Simulation summary

NaSn2As2 (11-20) surface (R-3m, rhombohedral), 6.1 Å film by DFT (PBE) → DOS near EF (about ±0.2 eV) 0.890 states/eV per atom
EuO (Fm-3m) by DFT (PBEsol) → formation enthalpy -2.9 eV/atom [expt.: formation enthalpy -607.1 kJ/mol (powder, 298 K, solution microcalorimetry in HCl)]
ordered W0.5Mo0.5Si2 (100) surface (C2/m, monoclinic), 3.9 Å film by RPBE → work function 4.3 eV
ordered In0.5Ga0.5Se (P-6m2, hexagonal), substitutional Zn on the In site, 1 in 8 by PBE+D3(BJ) → energy of substitution 0.6 eV
bcc iron (001) surface, 9.8 Å film by DFT (PBEsol) → net magnetization 2.4 Bohr magnetons per atom
ordered Sb2Se1.5Te1.5 (Cm, monoclinic), two-dimensional (2D) nanosheet, 1 layer by HSE06+D3(BJ) → calculated bandgap energy 1.1 eV [expt.: bulk Sb2Se1.5Te1.5 (alloy): optical gap 0.09 eV (optical properties)]
rhombohedral lithium niobate (R3c, rhombohedral) by DFT (PBEsol) → direction-averaged hole mass mh (harmonic mean) 1.874 m₀
Al2TaVO8 (Cm, monoclinic), neutral Al monovacancy (site 1 of 2), 36-atom cell by PBEsol+U (remark: doubtful: differences from other cells or methods may come from unequal k-meshes, smearings or other settings) → largest local magnetic moment (spin contribution) 0.469 Bohr magnetons
Mg2Fe2Cl2I5Br, two-dimensional (2D) nanosheet by HSE06 hybrid DFT → largest local magnetic moment (spin contribution) 3.617 Bohr magnetons
Ni2InBi (Pmn21), (100) surface, 8.0 Å film by r2SCAN meta-GGA → DOS near EF (about ±0.2 eV) 0.592 states/eV per atom
zinc oxide (10-10) surface, 11.2 Å film by DFT (PBEsol) → calculated minimum direct band gap 0.887 eV [expt.: bulk ZnO (P63mc): band gap 3.3 eV (298 K)]
monoclinic hafnium oxide (001) surface (P2_1/c, monoclinic), 7.8 Å film by DFT (PBE) → electron affinity (EA) 3.1 eV [expt.: HfO2 (phase not stated): electron affinity 2.7 eV]
Nb2WCrN2 (P4mm, tetragonal) by PET-OMat-S (machine-learned potential) → Voigt–Reuss–Hill shear modulus 139.9 GPa, polycrystalline Young's modulus (Hill) 360.8 GPa, elastic stiffness coefficient c11 469.1 GPa, elastic stiffness coefficient c12 256.5 GPa, elastic stiffness coefficient c13 163.3 GPa, elastic stiffness coefficient c33 472.2 GPa
Li4Mg (100) surface (C2/m, monoclinic), 6.8 Å film by WC (remark: doubtful: it includes the strain energy of another functional's geometry) → surface energy σ 0.6 J/m^2
PdNi3Ge2Si2 (Pm) by DFT-LDA → DOS near EF (about ±0.4 eV) 0.320 states/eV per atom
ZrO2 (P42/nmc), Ta substituting for Zr, 25% Ta by DFT (PBE) → unit cell dimension a 3.623 Å, unit-cell parameter c 5.253 Å, doped-site bond distance d_avg, averaged over the 4 nearest neighbours 1.979 Å, ΔV/V (per-atom volumes) -0.512 %